Computed values

* InP (indium phosphide): PET-OMAD-S (machine-learned potential) volume per atom 25 Å3/atom [experimental value: volume = 25.03 Å³/atom (diffraction)]